Relaxed structures from a DFT study of Ag on Al's site in AlSb (F-43m)

They can include metastable forms and reference structures, such as a clean host or a free molecule. Learned potentials proposed many of the starting structures, and made any amorphous part.

A periodic cell (AgAl26Sb27, charge -2), relaxed in r2SCAN+rVV10:
54
Lattice="9.2372 0 -9.2372 0 9.2372 -9.2372 9.2372 9.2372 0" pbc="T T T"
Al 12.297 12.294 -18.431
Al 15.416 15.415 -18.419
Sb 13.853 13.848 -16.952
Sb 10.774 10.778 -16.938
Sb 16.929 16.943 -16.926
Al 12.292 9.285 -15.419
Al 9.28 12.292 -15.416
Al 15.379 12.322 -15.379
Al 12.318 15.371 -15.394
Al 18.421 15.414 -15.413
Al 15.401 18.423 -15.401
Sb 10.771 7.701 -13.874
Sb 7.687 10.781 -13.871
Sb 13.856 10.751 -13.857
Sb 10.761 13.846 -13.862
Sb 16.949 13.85 -13.85
Sb 13.854 16.919 -13.855
Al 12.308 6.176 -12.306
Al 9.236 9.242 -12.329
Al 15.421 9.284 -12.292
Al 6.167 12.322 -12.307
Al 12.332 12.321 -12.334
Al 18.43 12.293 -12.297
Al 9.296 15.413 -12.296
Al 15.395 15.376 -12.316
Al 12.31 18.423 -12.308
Sb 10.779 4.603 -10.78
Sb 7.693 7.704 -10.774
Sb 13.876 7.701 -10.77
Sb 4.604 10.781 -10.785
Sb 10.781 10.788 -10.781
Sb 16.936 10.78 -10.774
Sb 7.701 13.882 -10.773
Sb 13.859 13.85 -10.762
Sb 10.784 16.941 -10.782
Al 15.412 12.295 -9.281
Al 12.298 15.413 -9.289
Ag 9.238 0.009 -9.235
Al 9.235 6.142 -9.239
Al 6.144 9.246 -9.233
Al 12.329 9.241 -9.236
Al 9.238 12.332 -9.235
Sb 7.693 4.603 -7.695
Sb 4.6 7.699 -7.702
Sb 10.778 7.695 -7.697
Sb 7.697 10.786 -7.688
Sb 13.87 10.781 -7.688
Sb 10.776 13.88 -7.697
Al 6.168 6.175 -6.164
Al 12.312 12.322 -6.162
Al 9.242 9.239 -6.142
Sb 4.62 4.634 -4.615
Sb 7.706 7.699 -4.597
Sb 10.787 10.781 -4.602

A periodic cell (AgAl26Sb27), relaxed in r2SCAN+rVV10:
54
Lattice="9.2372 0 -9.2372 0 9.2372 -9.2372 9.2372 9.2372 0" pbc="T T T"
Sb 10.75 10.732 -16.949
Sb 13.826 13.86 -16.939
Sb 16.942 16.808 -16.942
Al 12.292 9.279 -15.413
Al 9.278 12.317 -15.431
Al 15.367 12.329 -15.396
Sb 10.789 7.69 -13.863
Sb 7.719 10.775 -13.878
Sb 13.841 10.766 -13.869
Sb 10.778 13.859 -13.881
Sb 16.903 13.863 -13.852
Sb 13.843 16.968 -13.867
Al 6.147 6.197 -12.321
Al 9.246 9.234 -12.329
Al 15.393 9.281 -12.325
Al 6.139 12.278 -12.329
Al 12.318 12.328 -12.339
Al 18.412 12.331 -12.304
Sb 10.761 4.604 -10.78
Sb 7.697 7.716 -10.775
Sb 13.858 7.696 -10.798
Sb 16.931 10.742 -10.795
Sb 4.587 10.771 -10.753
Sb 10.782 10.781 -10.792
Sb 7.678 13.811 -10.795
Sb 13.86 13.861 -10.799
Sb 10.755 16.807 -10.787
Al 12.322 9.236 -9.255
Al 15.416 12.322 -9.296
Al 12.271 3.075 -9.197
Al 9.228 6.158 -9.245
Al 6.141 9.234 -9.228
Al 9.233 12.305 -9.241
Al 12.318 15.373 -9.22
Sb 7.695 4.604 -7.711
Sb 4.601 7.693 -7.69
Sb 10.761 7.714 -7.714
Sb 7.678 10.782 -7.695
Sb 13.874 10.776 -7.731
Sb 10.785 13.811 -7.685
Al 6.21 0.024 -6.218
Al 6.152 6.15 -6.169
Al 12.304 6.188 -6.171
Al 9.217 9.237 -6.158
Al 0.018 6.13 -6.14
Al 12.327 12.283 -6.149
Sb 4.617 4.597 -4.621
Sb 7.674 7.694 -4.624
Sb 10.738 10.78 -4.606
Al 3.075 6.148 -3.078
Al 9.203 6.128 -3.11
Al 3.011 0.026 -3.033
Al 6.14 6.134 -0.03
Ag 9.221 9.205 -0.021

A periodic cell (AgAl26Sb27, atomic moments summing to 1 μB), relaxed in r2SCAN+rVV10:
54
Lattice="9.2372 0 -9.2372 0 9.2372 -9.2372 9.2372 9.2372 0" pbc="T T T"
Al 12.3 12.29 -18.446
Sb 10.81 10.739 -16.896
Sb 13.848 13.851 -16.936
Sb 16.892 16.906 -16.903
Al 9.249 6.177 -15.385
Al 12.334 9.256 -15.378
Al 9.267 12.291 -15.408
Al 15.397 12.327 -15.394
Sb 13.854 10.796 -13.857
Sb 10.775 13.852 -13.864
Sb 13.858 16.918 -13.855
Sb 10.79 7.706 -13.843
Sb 7.706 10.787 -13.847
Sb 16.939 13.855 -13.847
Al 12.304 6.145 -12.307
Al 6.171 6.161 -12.301
Al 9.243 9.241 -12.312
Al 15.366 9.241 -12.344
Al 6.163 12.324 -12.309
Al 12.316 12.326 -12.315
Al 18.466 12.296 -12.301
Sb 10.773 4.596 -10.765
Sb 7.709 7.705 -10.766
Sb 13.842 7.697 -10.788
Sb 16.883 10.742 -10.832
Sb 4.625 10.785 -10.766
Sb 10.776 10.791 -10.773
Sb 7.698 13.87 -10.776
Sb 13.864 13.852 -10.772
Sb 10.807 16.906 -10.823
Ag 9.235 0.021 -9.24
Al 9.239 6.147 -9.235
Al 3.087 6.179 -9.222
Al 15.383 6.168 -9.245
Al 6.163 9.241 -9.23
Al 12.314 9.238 -9.243
Al 9.237 12.332 -9.236
Al 15.413 12.295 -9.241
Sb 7.71 4.596 -7.698
Sb 4.632 7.705 -7.684
Sb 10.769 7.704 -7.704
Sb 7.701 10.79 -7.697
Sb 13.844 10.785 -7.701
Sb 10.777 13.87 -7.696
Al 3.081 3.096 -6.155
Al 6.165 6.143 -6.166
Al 12.307 6.158 -6.168
Al 9.231 9.238 -6.159
Al 6.152 0.032 -6.148
Sb 4.622 4.623 -4.609
Sb 7.685 7.698 -4.631
Sb 10.773 10.786 -4.63
Al 3.09 0.032 -3.087
Al 9.231 6.166 -3.094

A periodic cell (AgAl26Sb27, charge +2), relaxed in r2SCAN+rVV10 with forces of up to 0.12 eV/Å left:
54
Lattice="9.2372 0 -9.2372 0 9.2372 -9.2372 9.2372 9.2372 0" pbc="T T T"
Sb 10.825 10.688 -16.884
Sb 13.853 13.842 -16.934
Sb 16.878 16.937 -16.893
Al 9.27 6.207 -15.386
Al 9.253 12.285 -15.412
Sb 13.856 10.819 -13.856
Sb 10.777 13.844 -13.858
Sb 16.939 13.848 -13.853
Sb 13.857 16.886 -13.855
Sb 10.792 7.705 -13.826
Sb 7.706 10.786 -13.833
Al 6.179 6.16 -12.293
Al 9.238 9.242 -12.304
Al 12.301 12.329 -12.3
Sb 16.859 10.694 -10.855
Sb 10.765 4.588 -10.755
Sb 7.706 7.697 -10.768
Sb 13.821 7.691 -10.786
Sb 4.645 10.784 -10.768
Sb 10.77 10.781 -10.77
Sb 13.859 13.845 -10.773
Sb 7.708 13.876 -10.767
Sb 10.821 16.938 -10.832
Al 15.387 6.194 -9.265
Ag 9.231 0.025 -9.243
Al 6.174 3.051 -9.21
Al 3.086 6.207 -9.194
Al 9.236 6.158 -9.237
Al 6.173 9.242 -9.234
Al 12.3 9.237 -9.241
Al 3.065 12.285 -9.233
Al 9.238 12.331 -9.237
Sb 7.72 4.588 -7.706
Sb 4.654 7.704 -7.679
Sb 10.77 7.693 -7.703
Sb 7.706 10.781 -7.702
Sb 13.824 10.777 -7.699
Sb 10.766 13.878 -7.706
Al 3.07 3.114 -6.161
Al 6.168 6.132 -6.167
Al 12.301 6.156 -6.175
Al 9.235 9.237 -6.17
Al 6.177 12.33 -6.172
Al 6.128 0.07 -6.12
Al 3.123 9.237 -6.117
Sb 4.618 4.616 -4.617
Sb 7.688 7.692 -4.647
Sb 10.772 10.778 -4.644
Al 3.116 0.069 -3.107
Al 0.015 3.054 -3.061
Al 6.168 3.113 -3.072
Al 3.066 6.134 -3.072
Al 9.217 6.193 -3.088
Al 6.1 9.212 -3.134

A periodic cell (AgAl26Sb27, charge -1, atomic moments summing to 0.5 μB), relaxed in r2SCAN+rVV10:
54
Lattice="9.2372 0 -9.2372 0 9.2372 -9.2372 9.2372 9.2372 0" pbc="T T T"
Al 15.391 15.39 -18.462
Al 12.292 12.308 -18.429
Sb 10.772 10.767 -16.935
Sb 13.842 13.857 -16.935
Sb 16.939 16.866 -16.93
Al 6.193 9.241 -15.425
Al 12.298 9.286 -15.412
Al 9.282 12.31 -15.417
Al 15.379 12.324 -15.382
Al 18.467 15.385 -15.384
Sb 10.784 7.702 -13.867
Sb 7.71 10.787 -13.866
Sb 13.854 10.761 -13.858
Sb 10.778 13.856 -13.869
Sb 13.854 16.953 -13.857
Sb 16.928 13.859 -13.843
Al 6.159 6.173 -12.313
Al 12.312 6.169 -12.306
Al 9.245 9.239 -12.325
Al 15.412 9.287 -12.301
Al 12.33 12.323 -12.332
Al 18.43 12.315 -12.297
Al 9.249 15.387 -12.324
Sb 10.778 4.607 -10.777
Sb 7.704 7.712 -10.768
Sb 13.871 7.704 -10.78
Sb 4.606 10.785 -10.764
Sb 10.784 10.787 -10.782
Sb 16.936 10.773 -10.781
Sb 7.692 13.856 -10.782
Sb 13.868 13.858 -10.781
Sb 10.777 16.866 -10.777
Al 15.417 12.312 -9.28
Al 9.236 6.146 -9.238
Al 6.148 9.239 -9.229
Al 12.326 9.239 -9.242
Al 9.237 12.322 -9.236
Al 12.323 15.386 -9.243
Sb 7.697 4.607 -7.696
Sb 4.606 7.702 -7.69
Sb 10.768 7.71 -7.705
Sb 7.69 10.787 -7.689
Sb 13.87 10.784 -7.708
Sb 10.787 13.848 -7.686
Al 6.167 6.168 -6.162
Al 12.313 6.168 -6.161
Al 3.09 3.072 -6.148
Al 9.232 9.239 -6.147
Sb 4.622 4.631 -4.614
Sb 7.693 7.704 -4.604
Sb 10.767 10.786 -4.605
Al 6.155 3.074 -3.08
Al 3.047 0.003 -3.046
Ag 9.234 9.235 -0.002

A periodic cell (AgAl26Sb27, charge +1, atomic moments summing to 0.5 μB), relaxed in r2SCAN+rVV10:
54
Lattice="9.2372 0 -9.2372 0 9.2372 -9.2372 9.2372 9.2372 0" pbc="T T T"
Al 12.287 12.299 -18.454
Sb 10.789 10.714 -16.916
Sb 13.834 13.847 -16.935
Sb 16.885 16.862 -16.913
Al 12.322 9.252 -15.387
Al 9.264 12.301 -15.42
Al 15.384 12.323 -15.405
Sb 7.712 10.776 -13.858
Sb 13.841 10.787 -13.867
Sb 10.778 13.849 -13.874
Sb 16.914 13.85 -13.855
Sb 13.846 16.921 -13.865
Sb 10.788 7.689 -13.848
Al 6.163 6.178 -12.308
Al 9.241 9.232 -12.322
Al 12.306 12.324 -12.324
Al 18.457 12.308 -12.311
Sb 10.765 4.595 -10.773
Sb 7.699 7.708 -10.772
Sb 13.834 7.691 -10.795
Sb 16.884 10.721 -10.836
Sb 4.61 10.773 -10.763
Sb 10.768 10.778 -10.788
Sb 7.684 13.838 -10.787
Sb 13.861 13.844 -10.792
Sb 10.791 16.859 -10.834
Al 12.303 9.235 -9.254
Al 3.083 6.165 -9.215
Al 9.228 6.153 -9.246
Al 6.148 9.233 -9.234
Al 9.227 12.315 -9.245
Al 15.41 12.302 -9.247
Sb 7.704 4.596 -7.705
Sb 4.622 7.691 -7.686
Sb 10.758 7.702 -7.714
Sb 7.683 10.778 -7.705
Sb 13.843 10.771 -7.719
Sb 10.769 13.841 -7.704
Al 6.161 0.048 -6.167
Al 6.153 6.137 -6.167
Al 12.296 6.173 -6.179
Al 9.218 9.236 -6.171
Al 12.312 12.315 -6.164
Al 0.019 6.163 -6.149
Sb 4.612 4.597 -4.623
Sb 7.678 7.69 -4.642
Sb 10.754 10.774 -4.634
Al 3.065 0.046 -3.08
Al 6.149 3.07 -3.086
Al 3.071 6.137 -3.081
Al 9.201 6.149 -3.111
Al 6.119 9.238 -3.119
Al 6.131 6.154 -0.034
Ag 9.225 9.225 -0.014

A periodic cell (AgAl63Sb64, atomic moments summing to 1 μB), relaxed in r2SCAN+rVV10:
128
Lattice="-12.3163 0 12.3163 0 12.3163 12.3163 -12.3163 12.3163 0" pbc="T T T"
Al -6.152 6.158 0.004
Al -3.081 0.019 3.082
Al -3.067 6.133 3.068
Al -9.243 6.17 3.075
Al -6.156 9.226 3.079
Al -12.312 9.255 3.087
Sb -4.614 4.605 4.613
Sb -7.695 7.688 4.623
Sb -10.764 10.78 4.627
Sb -13.844 13.858 4.622
Al -0.003 6.152 6.148
Al -6.158 0.029 6.158
Al -6.159 6.141 6.158
Al -12.315 6.158 6.165
Al -15.386 9.243 6.169
Al -9.239 9.226 6.162
Al -3.082 9.228 6.151
Al -12.309 12.314 6.164
Al -6.161 12.3 6.155
Al -15.385 15.398 6.162
Sb -7.704 4.607 7.703
Sb -10.773 7.687 7.708
Sb -4.625 7.69 7.693
Sb -13.845 10.779 7.712
Sb -7.707 10.768 7.699
Sb -16.926 13.865 7.711
Sb -10.773 13.861 7.705
Sb -13.851 16.942 7.706
Al -9.236 0.018 9.233
Al -15.392 6.148 9.242
Al -9.25 6.133 9.249
Al -3.078 6.166 9.24
Al -18.465 9.245 9.248
Al -12.315 9.225 9.244
Al -6.167 9.229 9.234
Al -15.387 12.319 9.248
Al -9.24 12.312 9.241
Al -12.311 15.4 9.242
Al -6.157 15.394 9.235
Al -9.242 18.487 9.244
Al -18.475 15.399 9.251
Sb -10.788 4.58 10.783
Sb -13.85 7.683 10.782
Sb -7.709 7.687 10.771
Sb -16.921 10.778 10.79
Sb -10.779 10.769 10.781
Sb -4.63 10.78 10.761
Sb -20.013 13.855 10.79
Sb -13.849 13.864 10.786
Sb -7.705 13.861 10.775
Sb -16.928 16.942 10.783
Sb -10.78 16.948 10.783
Sb -13.857 20.03 10.773
Ag -12.318 0.029 12.313
Al -12.317 6.133 12.316
Al -6.169 6.153 12.311
Al -15.388 9.224 12.319
Al -9.244 9.224 12.316
Al -21.548 9.256 12.322
Al -3.087 9.254 12.306
Al -18.469 12.314 12.325
Al -12.315 12.313 12.319
Al -6.164 12.313 12.309
Al -21.569 15.368 12.345
Al -15.391 15.401 12.323
Al -9.24 15.402 12.315
Al -12.316 18.496 12.317
Sb -13.849 4.579 13.847
Sb -7.712 10.777 13.847
Sb -4.62 13.856 13.844
Sb -16.925 7.687 13.862
Sb -10.781 7.679 13.852
Sb -20.007 10.78 13.87
Sb -13.852 10.769 13.855
Sb -23.048 13.808 13.906
Sb -16.927 13.86 13.862
Sb -10.784 13.866 13.852
Sb -20.013 16.929 13.862
Sb -13.851 16.949 13.853
Sb -7.705 16.946 13.854
Sb -16.947 20.015 13.851
Sb -10.777 20.035 13.857
Sb -13.886 23.069 13.886
Al -12.317 9.222 15.389
Al -6.162 9.25 15.388
Al -21.517 12.333 15.433
Al -15.392 12.311 15.395
Al -9.248 12.317 15.388
Al -24.602 15.37 15.385
Al -18.468 15.398 15.404
Al -12.32 15.403 15.395
Al -6.162 15.397 15.384
Al -21.551 18.471 15.399
Al -15.389 18.489 15.391
Sb -13.861 7.686 16.926
Sb -16.934 10.766 16.927
Sb -10.789 10.776 16.923
Sb -13.86 13.863 16.929
Sb -7.711 13.864 16.924
Sb -23.085 16.929 16.939
Sb -10.78 16.947 16.929
Sb -16.926 16.95 16.934
Sb -20.011 20.023 16.933
Sb -13.853 20.017 16.944
Sb -16.938 23.094 16.945
Sb -19.984 13.864 16.965
Al -9.242 9.248 18.467
Al -12.325 12.315 18.47
Al -21.544 15.397 18.483
Al -15.398 15.396 18.476
Al -9.25 15.399 18.472
Al -18.472 18.483 18.477
Sb -13.872 10.779 20.003
Sb -16.967 13.858 19.982
Sb -10.789 13.858 20.011
Sb -20.013 16.95 20.023
Sb -13.856 16.935 20.009
Sb -23.093 20.011 19.998
Sb -16.929 20.015 20.023
Sb -20.004 23.094 20.01
Al -12.322 9.25 21.54
Al -15.433 12.331 21.516
Al -12.35 15.368 21.564
Sb -13.905 13.81 23.041
Sb -16.939 16.934 23.094
Sb -20.006 20.016 23.097
Sb -23.066 23.068 23.058
Al -15.383 15.366 24.601

A periodic cell (AgAl63Sb64, charge -1, atomic moments summing to 0.5 μB), relaxed in r2SCAN+rVV10:
128
Lattice="-12.3163 0 12.3163 0 12.3163 12.3163 -12.3163 12.3163 0" pbc="T T T"
Al -6.137 3.067 3.072
Al -9.23 6.146 3.086
Al -6.165 9.244 3.078
Sb -4.608 4.616 4.618
Sb -7.692 7.694 4.625
Sb -10.767 10.779 4.603
Sb -13.834 13.858 4.595
Al -12.308 12.313 6.141
Al -15.384 15.378 6.143
Al -6.156 0.005 6.16
Al -9.243 3.068 6.178
Al -12.316 6.159 6.165
Al -6.153 6.152 6.164
Al -15.389 9.246 6.155
Al -9.239 9.244 6.153
Sb -7.7 4.617 7.709
Sb -10.77 7.7 7.7
Sb -4.615 7.698 7.703
Sb -13.848 10.786 7.698
Sb -7.688 10.776 7.694
Sb -16.934 13.859 7.701
Sb -10.77 13.856 7.69
Sb -13.855 16.924 7.687
Al -15.399 6.169 9.232
Al -18.479 9.246 9.244
Al -12.314 9.238 9.239
Al -6.148 9.246 9.244
Al -15.393 12.317 9.241
Al -9.227 12.32 9.232
Al -12.308 15.395 9.233
Al -15.398 18.456 9.235
Al -12.313 21.537 9.23
Al -9.249 6.151 9.252
Al -18.493 15.379 9.25
Sb -10.782 4.599 10.781
Sb -13.852 7.699 10.782
Sb -7.697 7.702 10.773
Sb -16.937 10.785 10.785
Sb -10.771 10.785 10.777
Sb -4.601 10.783 10.77
Sb -20.042 13.857 10.799
Sb -13.853 13.864 10.781
Sb -7.686 13.859 10.774
Sb -16.947 16.925 10.778
Sb -10.773 16.939 10.78
Sb -13.865 19.999 10.767
Al -12.317 6.142 12.316
Al -18.467 6.158 12.317
Al -6.164 6.158 12.316
Al -15.395 9.238 12.319
Al -9.236 9.237 12.319
Al -18.493 12.313 12.324
Al -12.313 12.32 12.322
Al -6.139 12.316 12.311
Ag -0.005 12.316 12.311
Al -15.401 15.396 12.325
Al -9.228 15.397 12.315
Al -12.315 18.482 12.317
Al -15.398 21.54 12.319
Al -9.235 21.54 12.313
Al -21.576 15.392 12.372
Sb -4.591 13.86 13.837
Sb -13.845 23.012 13.849
Sb -13.851 4.599 13.851
Sb -16.934 7.699 13.863
Sb -10.783 7.698 13.852
Sb -20.031 10.779 13.865
Sb -13.858 10.783 13.863
Sb -7.694 10.786 13.851
Sb -23.092 13.847 13.865
Sb -16.946 13.857 13.861
Sb -10.772 13.863 13.863
Sb -13.854 16.939 13.86
Sb -7.683 16.929 13.86
Sb -20.011 16.952 13.857
Sb -16.948 20.003 13.854
Sb -10.766 20 13.867
Al -15.345 24.624 15.348
Al -15.383 6.149 15.384
Al -9.234 6.168 15.399
Al -12.316 9.236 15.398
Al -6.152 9.246 15.39
Al -15.403 12.32 15.405
Al -9.233 12.316 15.4
Al -21.562 12.365 15.388
Al -24.578 15.396 15.379
Al -18.485 15.403 15.401
Al -12.319 15.398 15.405
Al -15.396 18.481 15.399
Al -12.32 21.539 15.402
Sb -13.862 7.699 16.935
Sb -16.94 10.776 16.944
Sb -10.782 10.785 16.939
Sb -20.004 13.856 16.946
Sb -13.86 13.86 16.945
Sb -7.693 13.862 16.939
Sb -16.939 16.944 16.934
Sb -10.772 16.929 16.949
Sb -23.091 16.954 16.941
Sb -20.013 20.034 16.935
Sb -16.919 23.107 16.922
Sb -13.853 20.004 16.951
Al -12.317 6.157 18.469
Al -15.39 9.245 18.483
Al -9.242 9.245 18.48
Al -18.475 12.33 18.474
Al -12.322 12.316 18.492
Al -21.548 15.404 18.467
Al -15.404 15.406 18.482
Al -18.475 18.488 18.473
Sb -13.862 10.781 20.03
Sb -16.947 13.857 20.002
Sb -10.795 13.86 20.038
Sb -20.013 16.944 20.012
Sb -13.859 16.955 20.006
Sb -23.094 20.001 19.999
Sb -16.937 20.034 20.012
Sb -20.028 23.106 20.029
Al -18.466 15.405 21.547
Al -15.389 12.366 21.558
Al -12.371 15.398 21.567
Al -21.55 18.48 21.553
Al -21.604 24.624 21.601
Sb -13.861 13.853 23.078
Sb -16.939 16.953 23.09
Sb -19.999 20.004 23.096
Sb -23.105 23.011 23.099
Al -15.376 15.394 24.576

A periodic cell (AgAl63Sb64, charge +1, atomic moments summing to 0.5 μB), relaxed in r2SCAN+rVV10:
128
Lattice="-12.3163 0 12.3163 0 12.3163 12.3163 -12.3163 12.3163 0" pbc="T T T"
Al -9.232 9.246 0.019
Al -3.072 0.03 3.072
Al -6.15 3.082 3.068
Al -3.068 6.139 3.069
Al -9.231 6.151 3.085
Al -12.297 9.242 3.091
Al -6.151 9.231 3.086
Sb -4.609 4.604 4.615
Sb -7.692 7.687 4.624
Sb -10.759 10.777 4.628
Sb -13.835 13.856 4.615
Al -3.084 9.224 6.149
Al -6.155 0.034 6.16
Al -6.159 6.142 6.157
Al -12.311 6.164 6.168
Al -9.228 9.231 6.167
Al -15.377 9.255 6.172
Al -12.303 12.317 6.162
Al -6.159 12.307 6.154
Al -15.383 15.396 6.157
Sb -7.703 4.604 7.705
Sb -10.771 7.692 7.71
Sb -4.622 7.682 7.693
Sb -13.837 10.787 7.714
Sb -7.693 10.772 7.704
Sb -16.923 13.862 7.711
Sb -10.767 13.859 7.702
Sb -13.845 16.929 7.697
Al -9.249 0.03 9.24
Al -9.248 6.139 9.246
Al -3.087 6.144 9.231
Al -15.394 6.176 9.241
Al -12.306 9.238 9.248
Al -6.165 9.223 9.233
Al -0.025 9.242 9.22
Al -15.384 12.322 9.25
Al -9.232 12.317 9.238
Al -18.479 15.394 9.248
Al -12.308 15.396 9.24
Al -9.245 18.487 9.245
Al -18.463 9.256 9.257
Sb -10.791 4.585 10.788
Sb -13.846 7.698 10.787
Sb -7.71 7.686 10.775
Sb -16.921 10.788 10.796
Sb -10.769 10.783 10.783
Sb -4.628 10.779 10.752
Sb -20.021 13.853 10.796
Sb -13.846 13.864 10.786
Sb -7.698 13.864 10.772
Sb -16.939 16.927 10.787
Sb -10.776 16.939 10.78
Sb -13.865 20.001 10.767
Ag -12.319 0.014 12.311
Al -18.464 6.162 12.324
Al -12.311 6.154 12.321
Al -6.168 6.157 12.311
Al -15.385 9.238 12.325
Al -9.234 9.241 12.316
Al -3.086 9.25 12.29
Al -18.473 12.317 12.331
Al -12.311 12.321 12.319
Al -6.159 12.318 12.301
Al -21.57 15.382 12.349
Al -15.392 15.396 12.322
Al -9.234 15.401 12.315
Al -12.317 18.482 12.316
Sb -13.841 4.585 13.845
Sb -7.704 10.795 13.849
Sb -4.613 13.857 13.834
Sb -16.922 7.692 13.862
Sb -10.771 7.701 13.854
Sb -20.009 10.777 13.874
Sb -13.847 10.781 13.86
Sb -23.059 13.802 13.9
Sb -16.931 13.86 13.864
Sb -10.779 13.87 13.852
Sb -20.017 16.938 13.874
Sb -13.854 16.939 13.857
Sb -7.691 16.934 13.852
Sb -16.944 20.016 13.855
Sb -10.771 20.003 13.863
Sb -13.876 23.043 13.884
Al -9.232 6.178 15.402
Al -12.315 9.236 15.393
Al -6.164 9.258 15.381
Al -21.52 12.339 15.433
Al -15.393 12.317 15.396
Al -9.241 12.332 15.389
Al -24.593 15.389 15.389
Al -18.47 15.4 15.403
Al -12.318 15.401 15.397
Al -15.388 18.488 15.388
Sb -13.857 7.687 16.921
Sb -16.927 10.771 16.934
Sb -10.783 10.792 16.921
Sb -13.862 13.864 16.932
Sb -7.699 13.868 16.928
Sb -23.071 16.941 16.943
Sb -16.928 16.949 16.934
Sb -10.783 16.937 16.941
Sb -20.004 20.032 16.943
Sb -13.858 20.012 16.947
Sb -16.934 23.086 16.94
Sb -19.985 13.866 16.964
Al -12.322 6.157 18.464
Al -9.251 9.258 18.464
Al -12.329 12.317 18.469
Al -21.543 15.399 18.483
Al -15.397 15.401 18.477
Al -9.246 15.399 18.476
Al -18.472 18.484 18.477
Sb -13.878 10.778 20
Sb -16.966 13.862 19.981
Sb -10.798 13.86 20.013
Sb -20.012 16.95 20.023
Sb -13.867 16.948 20.013
Sb -23.091 20.012 19.998
Sb -16.938 20.028 20.013
Sb -20.01 23.086 20.013
Al -15.431 12.341 21.514
Al -18.471 15.399 21.551
Al -12.353 15.388 21.561
Sb -13.894 13.807 23.044
Sb -16.934 16.941 23.084
Sb -20.004 20.011 23.093
Sb -23.074 23.041 23.061
Al -15.378 15.382 24.599

A periodic cell (AgAl63Sb64, charge -2), relaxed in r2SCAN+rVV10:
128
Lattice="-12.3163 0 12.3163 0 12.3163 12.3163 -12.3163 12.3163 0" pbc="T T T"
Sb -4.622 4.628 4.619
Sb -7.704 7.711 4.613
Sb -10.787 10.782 4.589
Sb -13.862 13.856 4.596
Al -3.072 3.074 6.146
Al -9.255 9.256 6.144
Al -12.323 12.316 6.133
Al -6.158 6.175 6.159
Al -12.309 18.468 6.158
Sb -7.697 4.628 7.696
Sb -10.775 7.695 7.69
Sb -4.612 7.71 7.704
Sb -13.858 10.775 7.688
Sb -7.696 10.773 7.695
Sb -16.939 13.862 7.693
Sb -10.782 13.851 7.688
Sb -13.863 16.939 7.699
Al -9.25 6.15 9.247
Al -12.323 9.229 9.23
Al -15.403 12.31 9.23
Al -9.235 12.318 9.234
Al -18.485 15.39 9.245
Al -12.314 15.397 9.234
Al -6.145 9.255 9.254
Al -15.379 18.494 9.253
Sb -10.777 4.595 10.777
Sb -13.855 7.685 10.777
Sb -7.693 7.695 10.772
Sb -16.944 10.775 10.775
Sb -10.776 10.768 10.773
Sb -4.59 10.78 10.787
Sb -20.036 13.856 10.77
Sb -13.859 13.852 10.773
Sb -7.69 13.85 10.782
Sb -16.932 16.939 10.771
Sb -10.78 16.942 10.779
Sb -13.85 20.048 10.783
Al -12.317 6.13 12.316
Al -15.402 9.228 12.31
Al -9.232 9.229 12.32
Al -18.499 12.315 12.311
Al -12.318 12.308 12.315
Al -6.133 12.316 12.322
Al -15.397 15.397 12.319
Al -9.236 15.396 12.313
Al -18.474 18.469 12.322
Al -12.316 18.5 12.316
Al -6.161 18.467 12.308
Ag -12.315 24.624 12.316
Al -21.569 15.375 12.36
Al -15.38 21.568 12.376
Sb -20.043 10.781 13.846
Sb -23.095 13.86 13.85
Sb -20.006 16.936 13.845
Sb -13.857 4.593 13.855
Sb -16.943 7.694 13.858
Sb -10.778 7.686 13.854
Sb -13.859 10.767 13.857
Sb -7.689 10.775 13.855
Sb -10.775 13.849 13.857
Sb -16.943 13.85 13.85
Sb -4.596 13.856 13.862
Sb -13.852 16.942 13.853
Sb -7.702 16.938 13.862
Sb -16.946 19.998 13.853
Sb -10.782 20.047 13.851
Sb -13.868 23.094 13.868
Al -15.385 6.149 15.383
Al -12.312 9.228 15.401
Al -18.488 9.255 15.378
Al -15.398 12.318 15.398
Al -9.232 12.308 15.401
Al -21.579 12.364 15.369
Al -24.588 15.372 15.376
Al -18.485 15.389 15.397
Al -12.318 15.396 15.398
Al -6.149 15.389 15.387
Al -21.553 18.455 15.395
Al -15.402 18.473 15.402
Al -9.253 18.494 15.381
Al -18.471 21.54 15.4
Al -12.375 21.569 15.38
Al -15.39 24.579 15.389
Sb -13.859 7.693 16.941
Sb -16.936 10.771 16.936
Sb -10.777 10.774 16.944
Sb -20.01 13.84 16.938
Sb -13.85 13.85 16.943
Sb -7.697 13.861 16.938
Sb -23.105 16.935 16.94
Sb -16.934 16.92 16.934
Sb -10.771 16.938 16.933
Sb -20.018 20.002 16.931
Sb -13.853 19.998 16.945
Sb -16.951 23.09 16.948
Al -15.378 9.254 18.488
Al -18.474 12.324 18.474
Al -12.311 12.315 18.5
Al -21.552 15.39 18.461
Al -15.397 15.389 18.486
Al -9.246 15.389 18.486
Al -18.475 18.462 18.474
Al -12.325 18.468 18.473
Al -21.549 21.541 18.478
Al -15.401 21.54 18.469
Al -18.476 24.627 18.474
Sb -13.846 10.779 20.043
Sb -16.937 13.839 20.01
Sb -10.771 13.855 20.038
Sb -20.014 16.92 20.013
Sb -13.845 16.934 20.008
Sb -23.096 19.998 20.002
Sb -16.932 20.002 20.017
Sb -20 23.09 19.999
Al -18.463 15.388 21.55
Al -21.547 18.473 21.547
Al -18.479 21.54 21.548
Al -15.37 12.362 21.579
Al -12.362 15.372 21.573
Al -15.397 18.454 21.552
Al -24.573 21.567 21.569
Al -21.559 24.578 21.56
Sb -13.852 13.855 23.099
Sb -16.944 16.934 23.103
Sb -20.004 19.998 23.096
Sb -23.08 23.092 23.08
Al -15.379 15.373 24.586
Al -21.569 21.568 24.574
